DFT results

## Sr2LaBiO6 (P4/mmm)
GGA-PBE results
formation energy from the elements: -2.13 eV/atom

## Mn2NiO3 (P-3m1)
HSE06 hybrid DFT results
net magnetization: 2.00 μB/atom

## SrC2N2Se2 (C2/c), -2.4% uniaxial deformation along [001]
PBE+D3(BJ) results
remark: doubtful
direction-averaged hole mass m_h (harmonic mean): 2.132 mₑ

## tetradymite-type Sb2SeTe2, (0001) plane strained biaxially by -1.6%
PBE+D3(BJ) results
atomic volume: 29.2 Å³ per atom
expt.: unstrained Sb2SeTe2 (R-3m): volume 30.32 Å³/atom (302 K, diffraction)